First-principles data

Compound & Space group & System & Theory & Remark & Result & measured \\
\hline
Na$_{5}$AgTe$_{3}$ & P$\bar{6}$2m, No. 189 & - & GGA-PBEsol & without LO-TO splitting & maximum zone-center phonon frequency (no LO-TO splitting) 198 cm-1 & - \\
NdW$_{2}$Fe$_{10}$ & Immm, No. 71 & - & GGA-PBE & - & unit cell dimension a 4.698 Å; length of lattice vector b 8.609 Å; length of lattice vector c 8.719 Å & - \\
Co$_{3}$Pt$_{2}$Ni$_{3}$ & P$\bar{4}$m2, No. 115 & biaxial ε$_{∥}$ = +1.6%, (001) plane & LDA (VWN) & - & net magnetization 0.9 μ_B/atom & - \\
ferroelectric LiNbO3 & R3c & - & GGA-PBE & without LO-TO splitting & maximum zone-center phonon frequency (no LO-TO splitting) 855 cm-1 & LiNbO3 (R-3): highest zone-centre phonon 738 cm⁻¹ (powder, Raman scattering) \\
CsMgF3 & Pm-3m & - & WC & - & Poisson's ratio from the Hill-averaged bulk and shear moduli 0.256; polycrystalline longitudinal sound velocity 5.046 km s⁻¹; polycrystalline shear wave velocity 2.889 km s⁻¹; Debye temperature Θ$_{D}$ from the average sound velocity 390.1 K & - \\
NiAs-type NbS & P63/mmc & +2% biaxial strain in the (0001) plane & MS2 & - & density of states N(E) averaged over approximately E$_{F}$ ± 0.2 eV 0.632 states/eV per atom; average v$_{F}$ 5.692 10⁵ m/s; strain-induced change in total energy 9.453 meV/atom; half-trace of the in-plane stress tensor (compression negative) 5.381 GPa & - \\
CuZnSSe & P3m1, No. 156 & biaxial ε$_{∥}$ = -2%, (10$\bar{1}$0) plane & GGA-PBE & - & density of states N(E) averaged over approximately E$_{F}$ ± 0.2 eV 0.472 states/eV per atom; average v$_{F}$ 3.970 10⁵ m/s; strain-induced change in total energy 5.433 meV/atom; half-trace of the in-plane stress tensor (compression negative) -2.015 GPa & - \\
Mg$_{6}$ZnO$_{7}$ & R$\bar{3}$m, No. 166 & uniaxial strain ∥ [11$\bar{2}$0]: -1% & r²SCAN & - & atomic volume 9 Å³/atom & - \\
open-framework Si (Si24) & Cmcm, No. 63 & biaxial ε$_{∥}$ = +1.5%, (100) plane & GGA-PBE & - & atomic volume 22 Å³/atom & unstrained Si (Fd-3m): volume 20.02 Å³/atom (298 K, diffraction) \\
W2Mo2S7Se & Pm & -1% uniaxial strain along [010] & PBE+D3(BJ) & - & largest W–ligand distance in the first coordination shell 2.524 Å; ⟨ε$_{⊥}$⟩ 0.172 % & - \\
SnPt$_{2}$S$_{2}$Te$_{3}$Se & - & isolated sheet, uniaxial strain ε$_{xx}$ = +2.4%, x ∥ shortest lattice vector & r²SCAN+rVV10 & doubtful & electron affinity χ 4.2 eV & - \\
rock-salt CsBr & Fm-3m & -1.5% biaxial strain in the (001) plane & PBE+D4 & - & atomic volume 47 Å³/atom & - \\